First-principles data

| crystal | symmetry | case | functional | remark | result | measured |
|---|---|---|---|---|---|---|
| 3C-SiC | - | +1% isotropic strain within the (110) plane | DFT (PBEsol) | without LO-TO splitting | maximum zone-center phonon frequency (no LO-TO splitting) 778 1/cm | unstrained SiC (3C (zinc blende), F-43m): highest zone-centre phonon 797.5 cm⁻¹ (292 K, FTIR reflectance) |
| CuGaGe | F-43m | - | DFT-LDA | - | formation enthalpy -0.04 eV per atom | - |
| MnRuPdAl | F-43m | - | mBEEF | not the ground state | net magnetization 1.04 μ_B/atom | - |
| Zr5Zn | P-62m | - | r2SCAN meta-GGA | - | V/N 21.8 Å³ per atom | - |
| D019 Mn3Ge | - | -2.25% [0001] uniaxial strain, lateral dimensions fixed | LDA (VWN) | - | net magnetization 1.48 μ_B/atom | unstrained Mn3Ge (D0_22, I4/mmm): saturation moment per atom 0.23 μB (298 K, composition Mn3.4Ge) |
| Y2S2Te | Immm | - | DD-r²SCANH | - | calculated bandgap 3.12 eV | - |
| V2CGe | P6_3/mmc | pressure: 6 GPa | DFT-LDA | - | calculated bandgap 0.00 eV | V2CGe (MAX phase, P63/mmc) at ambient pressure: band gap 0 eV (a metal, no gap) |
| Sr2AsCl | R-3m | - | r2SCAN meta-GGA | - | orientationally averaged effective hole mass (harmonic average) 0.713 m0 | - |
| Cs2NaAuO | P4/mmm | - | DFT (PBEsol) | - | V/N 30.7 Å³ per atom | - |
| TiWCN | I41md | - | DFT (PBEsol) | - | elastic stiffness constant C33 579.2 GPa; elastic stiffness constant C44 118.7 GPa; isotropic Poisson ratio (VRH) 0.273; polycrystalline longitudinal sound velocity 7.190 km/s; isotropic aggregate VS 4.018 km/s; Debye temperature (elastic) 621.8 K | - |
| Hf4Nb4InGa | Cmmm | - | r2SCAN meta-GGA | - | lowest zone-center optical phonon frequency (negative if imaginary) 70.93 1/cm | - |
| double perovskite CaHe2ZrF6 | - | - | DFT (PBEsol) | without LO-TO splitting | maximum zone-center phonon frequency (no LO-TO splitting) 618 1/cm | - |
| SnSi2P3 | P1 | - | rVV10 | - | B0 39 GPa | - |
| BaAl2O4 | C2 | -2.4% uniaxial strain parallel to [001] | HISS | - | calculated minimum direct band gap 6.934 eV | BaAl2O4 (P63): optical gap 6.5 eV (roughly, at 10 K, by ultraviolet excitation spectroscopy, on a powder) |
| Zr5Al | Cmmm | - | HSE06 hybrid DFT | doubtful: the average over energy may be far from the value at the Fermi level itself, and can even change the other way | DOS within ~0.2 eV of EF 0.868 states/eV per atom | - |
| K2SiCl6 | Fm-3m | - | DFT (PBEsol) | - | B0 16 GPa | - |
| Ba2BiTaO6 | C2/m | - | DFT (PBEsol) | - | calculated minimum direct band gap 2.419 eV | Ba2BiTaO6 (R-3): band gap 3.2 eV (film, 40 nm, optical absorption) |
| RbInC2O6 | R-3 | - | SevenNet-0 (machine-learned potential) | without LO-TO splitting | maximum zone-center phonon frequency (no LO-TO splitting) 1332 1/cm | - |
| AlBN2 | P-4m2 | pressure: 7.5 GPa | PET-OMat-S (machine-learned potential) | - | V/N 7.9 Å³ per atom | - |
| GaAlN2 | P2/m | - | HISS | - | calculated minimum direct band gap 4.565 eV | - |
| CaHfGeO5 | C2/c | +1% biaxial strain in the (001) plane | HSE06 hybrid DFT | - | calculated minimum direct band gap 5.605 eV | - |
| BaRu | P6_3/mmc | - | TM | - | V/N 29.2 Å³ per atom | - |
| Sn2PtSe6 | P-31m | - | MN15-L | - | electron band mass 0.48 m0 | - |
| TaPd2In | P4/mmm | - | LDA (VWN) | - | DOS within ~0.2 eV of EF 0.657 states/eV per atom; avg. Fermi velocity vF 4.940 10⁵ m/s | - |
| alpha-Li2O | - | - | r2SCAN meta-GGA | - | static εr 7.0 | static permittivity 8.8 (polycrystal, 298 K) |
| TiCoCuGa | F-43m | pressure: 4 GPa | DFT (PBEsol) | - | lowest zone-center optical phonon frequency (negative if imaginary) 136.7 1/cm | - |
| SrMg4S5 | C2/m | - | DFT (PBEsol) | - | V/N 19.2 Å³ per atom | - |
| LuRu2GeSi | Fmm2 | - | HISS+SOC | - | calculated bandgap 0.00 eV | - |
| Sc2InGaN4 | Pm | - | HSE06 hybrid DFT | - | ⟨dNN⟩ (Ga site, 4-fold coordination) 1.992 Å | - |
| RbBaSb | P63/mmc | - | PET-OMat-S (machine-learned potential) | - | V/N 42.8 Å³ per atom | - |
| Pt2Zn2Si | P-3m1 | using the Pt2Zn2Ge cell parameters | r2SCAN meta-GGA | - | intrinsic resistivity at 300 K 15.1 μΩ·cm | - |
| Ba4ZnCd | Cmmm | - | rev-vdW-DF2 | - | DOS within ~0.2 eV of EF 1.022 states/eV per atom; GH 10.49 GPa; Hill-averaged Young's modulus 25.60 GPa; isotropic Poisson ratio (VRH) 0.221; polycrystalline longitudinal sound velocity 2.553 km/s; isotropic aggregate VS 1.528 km/s | - |